DFT results

[HSE06] Ti2Re2S3Te5 (P3m1) (remark: doubtful: it includes the strain energy of another functional's geometry): energy of formation = -0.41 eV per atom
[GGA-PBEsol] K2Ca2SbBi (P4mm): elastic constant C13 = 14.05 GPa, elastic constant C33 = 31.52 GPa, elastic constant C44 = 6.41 GPa, Poisson's ratio (Hill average) = 0.287, longitudinal speed of sound in a polycrystal = 3.003 km/s, transverse speed of sound in a polycrystal = 1.641 km/s
[PET-MAD-S 1.6 (machine-learned potential)] Ag2SbAsSe4 (Imma): shear modulus (Hill average) = 21.71 GPa, Young's modulus (Hill average) = 58.43 GPa, Poisson's ratio (Hill average) = 0.346, longitudinal speed of sound in a polycrystal = 3.722 km/s, transverse speed of sound in a polycrystal = 1.807 km/s, elastic Debye temperature = 213.4 K
[PBEsol+D3(BJ)] ordered Mg0.75Zn0.25S0.75Te0.25 (Pm): energy of formation = -1.14 eV per atom
[rVV10] PtCoBr6 (C2/m), collinear AFM, moments changing sign from one (010) plane to the next: net moment = 0.00 μB per atom
[TPSSh] CdPb5SeTe5 (P3m1): theoretical band gap = 1.03 eV
[GGA-PBEsol] V4TaIr5 (P4/mmm): energy of formation = -0.52 eV per atom
[r²SCAN] AlTlPo2 (I4/mcm), +3% biaxial strain parallel to (001): volume = 35.5 Å³ per atom
[optB88-vdW] TlSrO6Br (P312): energy of formation = -0.81 eV per atom
[r²SCAN] IrGe4 (P3121), -1.5% biaxial strain parallel to (0001): lattice constant a = 6.142 Å, lattice constant c = 7.875 Å, density = 9.349 g/cm³, mean distance to the nearest neighbour = 2.536 Å, shortest distance from Ir to its first shell of neighbours = 2.518 Å, longest distance from Ir to its first shell of neighbours = 2.580 Å [experimental value: unstrained IrGe4 (P3121): a = 6.209, c = 7.779 Å (single crystal, 300 K, X-ray diffraction)]
[HSE06] Al4CoCu2 (P4/mmm): elastic constant C33 = 204.3 GPa, elastic constant C44 = 90.22 GPa, Poisson's ratio (Hill average) = 0.276, longitudinal speed of sound in a polycrystal = 6.539 km/s, transverse speed of sound in a polycrystal = 3.640 km/s, elastic Debye temperature = 504.8 K
[r²SCAN] Zn4Mg2Se5Te (Cm), under biaxial strain of +2% in the (100) plane, other dimensions fixed: theoretical smallest direct gap = 1.523 eV
[r²SCAN] CdPbSn4Se6 (C2/m): volume = 27.2 Å³ per atom
[vdW-DF2] Bi2O3 (R3m) (remark: doubtful: it relaxed to a cell whose proportions differ from the given one's by over 8%): volume = 21.7 Å³ per atom [experimental value: Bi2O3 (P-421c): volume = 16.91 Å³/atom (diffraction)]
[PBEsol+DMFT] WV4 (R-3m), under 4.5 GPa: largest lasting moment of a d shell in the paramagnet = 0.303 μB, largest instantaneous moment of a d shell = 1.892 μB, mass enhancement of the quasiparticles = 1.274
[PET-OMat-S (machine-learned potential)] Ru6Nb4Ta3 (R-3m): elastic constant C44 = 52.34 GPa, Poisson's ratio (Hill average) = 0.358, longitudinal speed of sound in a polycrystal = 5.174 km/s, transverse speed of sound in a polycrystal = 2.436 km/s, elastic Debye temperature = 321.0 K
[r²SCAN] CdAu6 (R-3), under 5 GPa: density of states within about 0.2 eV of the Fermi level = 0.279 states/eV per atom
[GGA-PBEsol] ScPd5Sb (P4/mmm): density of states within about 0.2 eV of the Fermi level = 0.212 states/eV per atom
[r²SCAN] GaAlP2 (Cm): mean distance from the P site to its 4 nearest neighbours = 2.366 Å
[MVS] NiFe3N4 (P-43m): reflectance at 589 nm = 68.04 %, refractive index at 589 nm = 2.653, extinction coefficient at 589 nm = 4.456, refractive index at 193 nm = 1.198, extinction coefficient at 193 nm = 1.590
[HSE12] W6TaNb2 (C2/m): volume = 16.3 Å³ per atom
[GGA-PBEsol] Mo5Ru3Ni2 (Cm), at 10 GPa: volume = 13.3 Å³ per atom
[SevenNet-0 (machine-learned potential)] Y2ScCu9 (R-3m): bulk modulus = 102 GPa
[EAM (force field)] L12 Cu3Pt: volume = 11.8 Å³ per atom
[r²SCAN] Ga2ZnGd9 (Cmmm): theoretical band gap = 0.00 eV
[MACE-MPA-0 (machine-learned potential)] Nb2Mn3Co (R-3m): elastic constant C44 = 63.02 GPa, Poisson's ratio (Hill average) = 0.336, longitudinal speed of sound in a polycrystal = 5.319 km/s, transverse speed of sound in a polycrystal = 2.645 km/s, elastic Debye temperature = 376.2 K
[r²SCAN] GaFeRbF6 (P312), +1.2% shear deformation between [0001] and [1-100]: net moment = 0.44 μB per atom
[r2SCAN+D3(BJ)] Sb2Si3S9 (P63/m), -2% biaxial strain parallel to (0001): lattice constant a = 8.241 Å, lattice constant c = 11.90 Å, density = 2.924 g/cm³, mean distance to the nearest neighbour = 2.164 Å, shortest distance from Sb to its first shell of neighbours = 2.481 Å, longest distance from Sb to its first shell of neighbours = 2.481 Å
[GW (G0W0 from r2SCAN)] C5H5ClIN (P21/m), -1.5% [001] uniaxial strain: theoretical smallest direct gap = 4.701 eV
[PET-OMat-S (machine-learned potential)] InPd3Ag3Sb (Imm2), -2.4% biaxial strain parallel to (010): energy relative to the unstrained cell = 11.23 meV/atom, mean in-plane stress, positive in tension = -4.415 GPa
[r²SCAN] Sn3MgC4N8 (R-3m): elastic constant C13 = 59.45 GPa, elastic constant C33 = 191.0 GPa, elastic constant C44 = 19.10 GPa, Poisson's ratio (Hill average) = 0.346, longitudinal speed of sound in a polycrystal = 5.221 km/s, transverse speed of sound in a polycrystal = 2.534 km/s
[r²SCAN] In2O3 (P63mc), under 12 GPa: volume = 11.9 Å³ per atom [experimental value: In2O3 (R-3c) at ambient pressure: volume = 12.61 Å³/atom (diffraction)]